Calculated properties

zinc monoxide (space group P4_2/mnm)
functional: revPBE+D3(BJ)
remark: without LO-TO splitting
highest optical phonon frequency at Γ: 564 cm⁻¹
observed: ZnO (P63mc): highest zone-centre phonon 552 cm⁻¹ (the silent B1 mode, at 10 K, by inelastic neutron scattering, on a single crystal)

rock salt silver monobromide, +0.5% biaxial strain in the (111) plane
functional: r²SCAN
remark: without LO-TO splitting
highest optical phonon frequency at Γ: 83 cm⁻¹
observed: unstrained AgBr (Fm-3m): highest zone-centre phonon 85 cm⁻¹ (25 K, far-infrared reflection)

Cd2TiGeO6 (space group R3), on the lattice of Mg2TiGeO6
functional: GGA-PBE
remark: without LO-TO splitting
highest optical phonon frequency at Γ: 765 cm⁻¹

AlGa5Se6, sheet, -1.5% biaxial strain in its plane
functional: PET-MAD-S 1.6+D3(BJ) (machine-learned potential)
remark: without LO-TO splitting
highest optical phonon frequency at Γ: 396 cm⁻¹

GeSe6Sn2 (space group P-31m)
functional: PBE+D3(BJ)
remark: without LO-TO splitting
highest optical phonon frequency at Γ: 256 cm⁻¹

anatase titanium(IV) oxide (space group I4_1/amd), +3% biaxial strain in the (001) plane, other dimensions held
functional: r²SCAN
remark: without LO-TO splitting
highest optical phonon frequency at Γ: 558 cm⁻¹
observed: unstrained TiO2 (anatase, I41/amd): highest zone-centre phonon 639 cm⁻¹ (powder, Raman)

LiC6 (space group P6/mmm), +3% biaxial strain in the (0001) plane
functional: GGA-PBEsol
remark: without LO-TO splitting
highest optical phonon frequency at Γ: 1235 cm⁻¹
observed: unstrained LiC6 (P6/mmm): highest zone-centre phonon 1595 cm⁻¹ (Raman)

AuNi2Pb (space group Fm-3m)
functional: MACE-MPA-0 (machine-learned potential)
remark: without LO-TO splitting
highest optical phonon frequency at Γ: 136 cm⁻¹

cubic sodium tetraselenoantimonate, +1% biaxial strain in the (001) plane
functional: GGA-PBEsol
remark: without LO-TO splitting
highest optical phonon frequency at Γ: 245 cm⁻¹

diplatinum silicide (space group I4/mmm), +1% uniaxial strain along [001]
functional: CHGNet 0.3.0 (machine-learned potential)
remark: without LO-TO splitting
highest optical phonon frequency at Γ: 228 cm⁻¹

Sb3Th5 (space group P6_3/mcm)
functional: SevenNet-l3i5 (machine-learned potential)
remark: without LO-TO splitting
highest optical phonon frequency at Γ: 138 cm⁻¹

platinum disulphide, sheet, on the lattice of PtSe2
functional: MACE-MPA-0 (machine-learned potential)
remark: without LO-TO splitting
highest optical phonon frequency at Γ: 309 cm⁻¹

demicheleite-(Br) (BiSBr) (space group Pnma)
functional: CHGNet 0.3.0+D3(BJ) (machine-learned potential)
remark: doubtful: it relaxed to a cell whose proportions differ from the given one's by over 8%; without LO-TO splitting
highest optical phonon frequency at Γ: 226 cm⁻¹
observed: highest zone-centre phonon 287 cm⁻¹ (at room temperature, by Raman spectroscopy, on crystals)

C2TaW (space group P4/mmm)
functional: GGA-PBE
remark: without LO-TO splitting
highest optical phonon frequency at Γ: 598 cm⁻¹

L12 Cu3Pd (space group Pm-3m), +1% biaxial strain in the (111) plane
functional: GGA-PBEsol
remark: without LO-TO splitting
highest optical phonon frequency at Γ: 248 cm⁻¹

In2N5Sc2Y (space group Imm2)
functional: SevenNet-l3i5 (machine-learned potential)
remark: without LO-TO splitting
highest optical phonon frequency at Γ: 559 cm⁻¹